At the PBE level, orthorhombic TmNiAl<sub>2</sub> in #63 shows a formation energy of -0.7 eV per atom. At the PBE level, rhombohedral Ca<sub>2</sub>N in #166 shows a net magnetic moment μ of 0.0 μB/atom. In the lab, Nd2Zn17 (R-3m) shows a volume of 16.47 Å³/atom (diffraction). At the r²SCAN level, Nd2Zn17 in R-3m shows a cell volume per atom of 16 Å³/atom. According to r²SCAN, KMgH3 in Pm-3m has a mass density of 1.73 g/cc, an E<sub>hull</sub> (compound itself excluded from the hull) of -34 meV atom⁻¹ and a cohesive energy of 2.27 eV per atom. According to r²SCAN, Prussian blue analogue CsMnCr(CN)<sub>6</sub> has a cell volume per atom of 21 Å³/atom. According to r²SCAN, LuSbTe in P4/nmm has a mass density of 8.65 g/cc, a cohesive energy of 4.15 eV per atom and an electronic density of states at the Fermi level N(E<sub>F</sub>) of 0.16 per eV per atom. According to r2SCAN+rVV10, TiPtSi in F-43m has a B<sub>0</sub> of 184 GPa. According to r2SCAN+rVV10, orthorhombic NaMg<sub>3</sub>InTe<sub>5</sub> in #20 has a cell volume per atom of 35 Å³/atom. According to r2SCAN+rVV10, tetragonal V<sub>2</sub>OI<sub>2</sub> in #139 has a formation energy of -1.3 eV per atom. Experimentally, Na3BeAlSi2O8 (P21212) has a density of 2.4 g/cm³ (orthorhombic, single crystal, measured density). According to r²SCAN, orthorhombic Na<sub>3</sub>BeAlSi<sub>2</sub>O<sub>8</sub> in #18 has a mass density of 2.69 g/cc, an E<sub>hull</sub> (compound itself excluded from the hull) of -11 meV atom⁻¹ and a cohesive energy of 5.67 eV per atom. According to r2SCAN+U, LiMnO4 in Cmcm has a mass density of 2.93 g/cc. According to HSE06, BaBeSi2Te6 in P1 has a theoretical electronic band gap of 1.9 eV. At the a test of r2SCAN+U's magnetic order (no splitting calculated) level, orthorhombic CsCuNiF<sub>6</sub> in #74 shows an average altermagnetic splitting ⟨ΔE⟩ from HSE06 of 0.000 eV. According to r²SCAN, orthorhombic LiFeO<sub>2</sub> in #58 has a cell volume per atom of 9 Å³/atom. At the r2SCAN+rVV10 level, tetragonal Sr<sub>2</sub>Fe<sub>2</sub>O<sub>5</sub> in #139 shows a mass density of 5.17 g/cc and a cohesive energy of 5.43 eV per atom. At the r2SCAN+rVV10 level, orthorhombic RbAuSe in #63 shows a formation energy of -0.8 eV per atom. According to r²SCAN, Li4NF in C2/c has a net magnetic moment μ of 0.0 μB/atom. At the r²SCAN level, InHTe in P213 shows a cell volume per atom of 28 Å³/atom. At the r²SCAN level, tetragonal Na<sub>3</sub>Ca<sub>2</sub>Ru<sub>2</sub>Si<sub>2</sub> in #139 shows a shear modulus μ of 18 GPa and a modulus of elasticity in tension of 44 GPa. At the PBE level, OsSi in Pm-3m shows a shear modulus μ of 125.2 GPa and a modulus of elasticity in tension of 328 GPa. At the PBE level, monoclinic CaGeB<sub>3</sub> in #10 shows a theoretical electronic band gap of 0.0 eV. At the r2SCAN+U level, orthorhombic Mn<sub>9</sub>O<sub>8</sub>F<sub>2</sub> in #38 shows a formation energy of -2.1 eV per atom. At the r²SCAN level, monoclinic Zr<sub>2</sub>BiSb<sub>3</sub> in #11 shows a net magnetic moment μ of 0.0 μB/atom. At the r²SCAN level, CuTaO3 in R-3c shows a mass density of 8.83 g/cc, an E<sub>hull</sub> (compound itself excluded from the hull) of 82 meV atom⁻¹ and a cohesive energy of 6.31 eV per atom. At the r²SCAN level, triclinic B<sub>5</sub>SeS<sub>4</sub> in #2 shows a cell volume per atom of 15 Å³/atom. According to r²SCAN, orthorhombic UIrGe<sub>2</sub> in #71 has a mass density of 12.40 g/cc, an E<sub>hull</sub> (compound itself excluded from the hull) of -66 meV atom⁻¹, a cohesive energy of 5.73 eV per atom and an electronic density of states at the Fermi level N(E<sub>F</sub>) of 0.60 per eV per atom. According to PBE0, SrZrF6 in Cmme has a theoretical electronic band gap of 9.6 eV. According to r2SCAN+rVV10, tetragonal Pb<sub>2</sub>ThO<sub>4</sub> in #129 has a B<sub>0</sub> of 53 GPa. According to r²SCAN, Rb3AgTe2 in R-3c has a cell volume per atom of 47 Å³/atom. At the r2SCAN+U level, (H3O)VBr3 in P63 shows a cell volume per atom of 19 Å³/atom. In the lab, SnO (P4/nmm) shows a smallest direct gap of 2.27 eV. According to HSE06, SnO in P21/c has a theoretical minimum direct energy gap of 1.94 eV. At the r2SCAN fit to orders level, tetragonal CaVHO<sub>2</sub> in #123 shows a magnon bandwidth from energy mapping of 173 meV, a Curie–Weiss temperature Θ<sub>CW</sub> from exchange parameters fitted to magnetic orderings of -668 K and a magnon velocity v<sub>m</sub> by energy-mapping analysis of 66.9 km s⁻¹.